Calculated properties

Compound, Space group, Case, lab value, Theory, Average volume per atom [Å³ per atom]
Mo3S4, R-3, -1.5% uniaxial strain along [1-100], unstrained Mo3S4 (R-3): volume = 18.99 Å³/atom (diffraction), DFT (r2SCAN), 19.2
PbCa3O4, Pm-3m, -, -, hybrid DFT (HSE06), 15.0
MgHfPt4Ga2, Amm2, -, -, DFT (PBEsol), 16.1
Tl2TeCl4Br2, I4/mmm, -, -, DFT-LDA, 26.9